First-principles data

Gd3HgN [Pm-3m] | DFT (r2SCAN) | maximum atomic magnetic moment μ_max 7.02 Bohr magnetons | saturation magnetisation μ_0M_s 0.00 T | spin polarization ratio at the Fermi energy (absolute value) 0.0 % | energy advantage of parallel spin alignment over the best alternative arrangement -2.9 meV per magnetic atom
ScSbSe₃ [Pnma, no. 62] | hybrid DFT (HSE06) | theoretical energy band gap 1.6 eV
ErB₃O₆ [R3, no. 146] | DFT-PBE | E_f -2.6 eV atom⁻¹
LaTa2Si2C [P4/mmm] | DFT (r2SCAN) | E_f -0.7 eV atom⁻¹
MnMgGd₂O₆ [R3̄, no. 148] | r²SCAN+U | theoretical energy band gap 3.1 eV
Fe₂BaNaO₆ [R3̄m, no. 166] | r²SCAN+U | E_f -1.7 eV atom⁻¹
Hf3Mo2Ga4 [P63/mcm] | DFT (r2SCAN) | net spin moment 0.0 μ_B/atom
NiK₂Br₃Cl [Immm, no. 71], element: Ni | PBEsol+U+V (U and V by linear response) | DFT+U+V bandgap Eg (PBEsol functional) 2.37 eV
PtLaSb₂ [P4/nmm, no. 129] | DFT (r2SCAN) | E_f -1.0 eV atom⁻¹
β-CuRbC₂ | hybrid DFT (HSE06) | V/N 26 Å³/atom [lab value: volume 24.47 Å³/atom (diffraction)]
Cs₂SiP₂ [Ibam, no. 72] | DFT (r2SCAN) | ε_elec from r2SCAN 5.10
Nb₃Ba₂RbO₁₀ [Cm, no. 8] | DFT (r2SCAN) | net spin moment 0.0 μ_B/atom
Y₄Ba₃O₉ [R3̄c, no. 167] | DFT (r2SCAN) | V/N 17 Å³/atom
NbInF₆ [R3̄, no. 148] | DFT (r2SCAN) | V/N 19 Å³/atom
ScGd₂H₃S₃ [P6̄m2, no. 187] | DFT (r2SCAN) | modulus of elasticity in shear 71 GPa | Young's modulus 171 GPa
CoWGe [Pnma, no. 62], ISPIN = 1 | DFT (r2SCAN) | calculated density 13.23 g cm⁻³ | cohesive energy 5.42 eV atom⁻¹ | DOS at EF 0.59 per eV per atom